Calculated properties

According to r²SCAN, V8Ga4BC3 (R3m, no. 160) (-0.8% equibiaxial strain in (0001)) has a mean atomic volume of 11.8 Å3/atom.

At the r²SCAN level, Ni4Re (I4/m) shows a mean atomic volume of 11.2 Å3/atom.

According to PBEsol+D3(BJ), Br (C2/m, no. 12) (at 4 GPa) has a mean atomic volume of 24.7 Å3/atom. In the lab, Br (Cmce) at ambient pressure shows a volume of 31.89 Å³/atom (5 K, diffraction).

At the PBEsol level, CeRuAsO (P4/nmm, no. 129) shows a mean atomic volume of 16.3 Å3/atom.

According to WC, Pb6S2SeTe3 (C2/m, no. 12) has a mean atomic volume of 29.7 Å3/atom.

According to PET-OMat-S (machine-learned potential), WFe2AuN (P4/mmm, no. 123) (remark: not the ground state) has a mean atomic volume of 12.6 Å3/atom.

At the r²SCAN level, Li2Nb2SeTe3 (P3m1) (at 4 GPa) shows a mean atomic volume of 20.4 Å3/atom.

According to r²SCAN, NbMo2C2 (R-3m) has a mean atomic volume of 12.0 Å3/atom.

According to rev-vdW-DF2, AsO2 (Pmna) (at 4.5 GPa) has a mean atomic volume of 12.7 Å3/atom. As measured, AsO2 (Pnma) at ambient pressure has a volume of 13.63 Å³/atom (diffraction).

At the rev-vdW-DF2 level, CS2 (Cmce, no. 64) (at 2 GPa) shows a mean atomic volume of 21.2 Å3/atom.

According to PET-OMAD-S (machine-learned potential), Ag2Al3 (P-3m1) has a mean atomic volume of 17.6 Å3/atom.

According to SevenNet-0 (machine-learned potential), MgV2O4 (I4_1/amd, no. 141) (at 5 GPa) (remark: doubtful) has a mean atomic volume of 10.8 Å3/atom. As measured, MgV2O4 (Fd-3m) at ambient pressure has a volume of 10.66 Å³/atom (diffraction).

At the PBEsol level, Mg3CdPbSeTe4 (Cm, no. 8) shows a mean atomic volume of 34.4 Å3/atom.

According to HSE06+D3(BJ), C2H3AuClN (P2_1/m, no. 11) (at 1.5 GPa) has a mean atomic volume of 12.7 Å3/atom.

At the PBEsol level, Ru2PdNi3GeSi2 (Ama2) (at 6 GPa) shows a mean atomic volume of 12.0 Å3/atom.

According to PBEsol, Zr4C2AsO (R-3m, no. 166) has a mean atomic volume of 14.1 Å3/atom.